Computed values

Ta10ZrV intermetallic (No. 12) by AM05 => DOS within ~0.4 eV of E_F 1.420 states/eV per atom
SnCu (R-3m) by r²SCAN+rVV10 => average volume per atom 18.4 Å³ per atom; vs lab value: SnCu (P63/mmc): volume = 19.33 Å³/atom (diffraction)
strontium lead selenide (Sr4PbSe5) (No. 87) by GGA-PBEsol => Θ_D (elastic) 244.5 K
Cs2OsO2F4 (No. 12), uniaxial strain ε = +2.4% along [001] by r²SCAN => low-frequency dielectric constant 7.5
zinc tin trioxide (ZnSnO3) (No. 38) by revTPSS => computed electronic band gap 0.48 eV; vs lab value: ZnSnO3 (phase not stated): band gap = 3.5 eV (1e+20 carriers per cm³)
yttrium nickel tin silicide (Y2Ni4SnSi3) (No. 38) by PET-OMat-S (machine-learned potential) (remark: without LO-TO splitting) => highest-frequency Γ mode without LO–TO splitting 412 1/cm
scheelite strontium tungsten oxide, uniaxial strain ε = +0.75% along [110] by GGA-PBEsol => lowest optical-branch frequency at the BZ center (negative for an imaginary mode) 69.61 1/cm, ⟨ε_∞⟩ 3.620, n_∞ (orientational average) 1.903; vs lab value: unstrained SrWO4 (I41/a): refractive index = 1.8719 (at 589 nm, along c)
hafnium tungsten molybdenum silicide (HfW2MoSi4) (No. 6) by r²SCAN+SOC => average volume per atom 14.7 Å³ per atom
rubidium scandium sulfide (RbScS2) (No. 194) by HSE => computed electronic band gap 2.86 eV
PbSi2CGe2 (No. 156) by HSE => DOS within ~0.2 eV of E_F 0.026 states/eV per atom, polycrystalline shear modulus in the Voigt-Reuss-Hill approximation 60.48 GPa, isotropic Young's modulus in the Voigt–Reuss–Hill (VRH) scheme 146.7 GPa, elastic stiffness coefficient c11 177.2 GPa, elastic stiffness coefficient c12 44.95 GPa, elastic stiffness coefficient c13 31.76 GPa
M-type lutetium orthotantalate (No. 15), biaxial ε_∥ = -2.4%, (001) plane by r²SCAN => average volume per atom 11.5 Å³ per atom; vs lab value: unstrained LuTaO4 (P2/c): volume = 11.92 Å³/atom (diffraction)
BaPd2Au4 intermetallic (No. 139) by r²SCAN => formation energy from the elements -0.42 eV atom⁻¹